compound  symmetry  system  functional  result  experiment
α-LiIO3  -  under uniaxial strain of +2% in the [0001] direction  PBEsol  softest optical mode frequency at q = 0 (negative if unstable) 105.5 cm^-1; mean clamped-ion dielectric constant 3.995; directionally averaged long-wavelength refractive index 1.999; Δn (ne − no) -0.126  unstrained LiIO3 (P63): electronic permittivity = 3.61 (in the basal plane, measured optical dielectric tensor), refractive index = 1.86 (single crystal); unstrained LiIO3 (α, P63): size of the birefringence = 0.15 (single crystal, approximate, no - ne)
Hf3Pd4Si4  Immm  -  MACE-MPA-0 (machine-learned potential)  softest optical mode frequency at q = 0 (negative if unstable) 70.38 cm^-1  -
SrPtSn2  Cmcm  -  PET-MAD-S 1.6 (machine-learned potential)  softest optical mode frequency at q = 0 (negative if unstable) 14.60 cm^-1  -
Ba2IrPtSe6  Fm-3m  -  MACE-MPA-0 (machine-learned potential)  softest optical mode frequency at q = 0 (negative if unstable) -125.9 cm^-1  -